When spinel ZnCr2S4 in Fd-3m is calculated with DFT (PBEsol), the mean atomic volume is 17.2 Å³ per atom. When it is measured, the volume is 17.72 Å³/atom (diffraction). We ran DFT (LDA) on GeSc4Te7 in P-3m1, no. 164 and found that its mean atomic volume is 27.6 Å³ per atom. When Ni4In3Al3 in P2/m, no. 10 (-2.4% uniaxial strain parallel to [100]) is calculated with MACE-MPA-0 (machine-learned potential), the mean atomic volume is 15.8 Å³ per atom. When Nb2Mo2SSe7 in P3m1, no. 156 (+0.5% (0001) biaxial strain) is calculated with PBE+D3(BJ), the mean atomic volume is 20.3 Å³ per atom. When Mo6CaS8 in R-3 (-0.8% uniaxial strain along [0001]) is calculated with GFN1-xTB (tight binding), the mean atomic volume is 17.7 Å³ per atom. When rock-salt TiN in Fm-3m (-0.75% uniaxial strain along [111]) is calculated with PET-MAD-S 1.6 (machine-learned potential), the mean atomic volume is 9.5 Å³ per atom. Experiment gives unstrained TiN (Fm-3m) a volume of 9.49 Å³/atom (diffraction). We ran optB88-vdW on PtPdTe2S2 in Pm, no. 6 and found that its mean atomic volume is 22.3 Å³ per atom. When rhombohedral perovskite LaGaO3 (+1.5% (0001) biaxial strain) is calculated with DFT (PBE), the mean atomic volume is 12.5 Å³ per atom. In the lab, unstrained LaGaO3 (R-3c) shows a volume of 11.91 Å³/atom (diffraction). We ran DFT (PBE) on CdZn3SeTe3 in P3m1, no. 156 (3 GPa) and found that its mean atomic volume is 28.2 Å³ per atom. We ran PET-MAD-S 1.6 (machine-learned potential) on Ta2Nb2AsP3 in C2, no. 5 (-2% uniaxial strain parallel to [010]) and found that its mean atomic volume is 16.1 Å³ per atom. When LiH in Fm-3m, no. 225 (+1% (001) biaxial strain) is calculated with MACE-MPA-0 (machine-learned potential), the mean atomic volume is 8.1 Å³ per atom. When unstrained LiH (Fm-3m) is measured, the volume is 8.45 Å³/atom (diffraction). We ran r2SCAN+SOC on LiZnAuSn in F-43m, no. 216 (4.5 GPa) and found that its mean atomic volume is 16.5 Å³ per atom. When Al4PSb3 in Pmm2, no. 25 (-1% (001) biaxial strain) is calculated with PBE+D3, the mean atomic volume is 26.9 Å³ per atom. We ran MACE-MPA-0 (machine-learned potential) on ZrTa4C5 in R-3m, no. 166 (10 GPa) and found that its mean atomic volume is 11.2 Å³ per atom. When rock-salt CuO (12 GPa) is calculated with PET-MAD-S 1.6 (machine-learned potential), the mean atomic volume is 8.7 Å³ per atom. Measurements on CuO (C2/c) at ambient pressure find a volume of 10.11 Å³/atom (diffraction). When HfTa2WC4 in R3m (-3% biaxial strain in the (0001) plane) is calculated with MACE-MPA-0 (machine-learned potential), the mean atomic volume is 10.9 Å³ per atom. We ran DFT (PBEsol) on HfZrGe2O8 in I-4, no. 82 (-1.5% (001) biaxial strain) and found that its mean atomic volume is 10.2 Å³ per atom. We ran DFT (PBE) on In3NPAs in Imm2, no. 44 and found that its mean atomic volume is 23.7 Å³ per atom. We ran MACE-MPA-0 (machine-learned potential) on Ga3AlP4 in P3m1 and found that its mean atomic volume is 21.0 Å³ per atom. When MgCd2ZnSe4 in P1 is calculated with DFT (PBEsol), the mean atomic volume is 26.2 Å³ per atom. When WMoSe4 in P-3m1 is calculated with PBE+D3(BJ), the mean atomic volume is 19.8 Å³ per atom. We ran PET-OMat-S+D3(BJ) (machine-learned potential) on Zr2I3Br3 in Pm, no. 6 (1 GPa) and found that its mean atomic volume is 31.7 Å³ per atom. When TiTaNbC3 in I4mm, no. 107 is calculated with DFT (LDA), the mean atomic volume is 10.4 Å³ per atom. We ran GFN1-xTB (tight binding) on In3GaN4 in Pm, no. 6 (+1% (001) biaxial strain) and found that its mean atomic volume is 16.3 Å³ per atom. When BeCdZnTe3 in P3m1, no. 156 is calculated with SevenNet-0+D3(BJ) (machine-learned potential), the mean atomic volume is 27.9 Å³ per atom. When SnGe in F-43m is calculated with DFT (LDA), the mean atomic volume is 28.1 Å³ per atom. When LaCrGe3 in P63/mmc is calculated with PET-OMat-S (machine-learned potential), the mean atomic volume is 19.3 Å³ per atom. In the lab, LaCrGe3 (P63/mmc) shows a volume of 19.20 Å³/atom (295 K, diffraction). When AuHF2 in P4/mmm is calculated with PET-MAD-S 1.6 (machine-learned potential), the mean atomic volume is 15.2 Å³ per atom. When Ga2NP in P-6m2, no. 187 is calculated with DFT (LDA), the mean atomic volume is 16.5 Å³ per atom. We ran PET-MAD-S 1.6 (machine-learned potential) on NaSr2AsI2 in P-6m2, no. 187 and found that its mean atomic volume is 35.5 Å³ per atom. We ran SevenNet-0 (machine-learned potential) on Sc6InN7 in R-3m (+1% biaxial strain in the (0001) plane) and found that its mean atomic volume is 11.8 Å³ per atom. When L12 Fe3Ga in Pm-3m, no. 221 is calculated with SevenNet-l3i5 (machine-learned potential), the mean atomic volume is 12.2 Å³ per atom. Experimentally, Fe3Ga (Pm-3m) has a volume of 12.67 Å³/atom (diffraction).